DFT results

compound & space group & case & method & remark & result & measured \\
\hline
MgAgSb & F-43m & - & DFT (LDA) & - & volume 21.8 Å³/atom & MgAgSb (I-4c2): volume = 22.27 Å³/atom (diffraction) \\
rock-salt CaSe & Fm-3m & - & DFT (LDA) & - & computed smallest direct gap 2.708 eV & smallest direct gap = 4.9 eV (NaCl structure, 2 K, at X) \\
Y3Cu2Au & P-3m1 & - & PET-OMAD-S (machine-learned potential) & - & volume 20.9 Å³/atom & - \\
YAlN2 & P3m1 & - & DFT-PBEsol & - & formation energy -1.32 eV/atom & - \\
zincblende cadmium(II) telluride & F4̄3m & +3% biaxial strain in (001), no Poisson relaxation & Stillinger-Weber (force field) & - & energy relative to the unstrained cell 11.87 meV/atom; mean in-plane stress, positive in tension 1.748 GPa & - \\
Zr₂TaC₃ & P3̄m1 & - & PBEsol+SOC & doubtful: it includes the strain energy of another functional's geometry & formation energy -0.87 eV/atom & - \\
AuCu₂In & P3m1 & - & PET-OMat-S (machine-learned potential) & doubtful: it relaxed to a cell whose proportions differ from the given one's by over 8% & elastic constant C11 81.06 GPa; elastic constant C12 82.06 GPa; elastic constant C13 85.60 GPa; elastic constant C33 168.1 GPa; elastic constant C44 40.40 GPa & - \\
TaTi₂C₂N & P3̄m1 & - & DFT-r2SCAN & - & resistivity at 300 K 17.9 μΩ cm & - \\
D022 tantalum trialuminide & - & - & DFT-PBEsol & - & volume 15.6 Å³/atom & volume = 15.75 Å³/atom (293 K, diffraction) \\
Ni₃Pb₂S₂ & R3̄m & - & DFT-PBEsol & - & bulk modulus 73 GPa & - \\
antifluorite sodium monosulfide & - & -1% (001) biaxial strain & GW (G₀W₀@PBEsol) & - & computed band gap 4.27 eV & - \\
NaCl-type barium monotelluride & - & - & DFT-r2SCAN & - & volume 44.0 Å³/atom & volume = 42.62 Å³/atom (diffraction) \\